## GaAl2BN4 (space group No. 82)
r²SCAN+D3(BJ) results
average volume per atom: 9 Å3/atom

## InAl4Sb4As (space group R3m)
r2SCAN results
average volume per atom: 29 Å3/atom

## C15 NbCr2, +0.8% uniaxial strain along [001]
LAK results
average volume per atom: 14 Å3/atom
measured: unstrained NbCr2 (Fd-3m): volume 14.13 Å³/atom (diffraction)

## fluorite-type PtIn2, -2.4% biaxial strain in the (111) plane
LDA results
average volume per atom: 21 Å3/atom
measured: unstrained PtIn2 (Fm-3m): volume 21.48 Å³/atom (diffraction)

## CaMg3O4 (space group Cmmm)
PBEsol results
average volume per atom: 10 Å3/atom

## Hg3S2Se (space group No. 160)
r2SCAN results
average volume per atom: 27 Å3/atom

## K6B2SbAsP2 (space group No. 1)
SevenNet-l3i5 (machine-learned potential) results
average volume per atom: 33 Å3/atom

## Ta2MoAlN2 (space group No. 129)
LDA results
average volume per atom: 12 Å3/atom

## Mg3RhCu2 (space group No. 164)
rSCAN results
average volume per atom: 15 Å3/atom

## NbPd3 (space group No. 194)
PBEsol results
average volume per atom: 15 Å3/atom
measured: NbPd3 (I4/mmm): volume 15.01 Å³/atom (diffraction)

## Bi2Sb2SSeTe4 (space group No. 8), +1% uniaxial strain along [001]
r²SCAN+D3(BJ) results
average volume per atom: 31 Å3/atom

## CdPb2S3 (space group No. 71), -1.6% biaxial strain in the (001) plane
PBEsol results
average volume per atom: 23 Å3/atom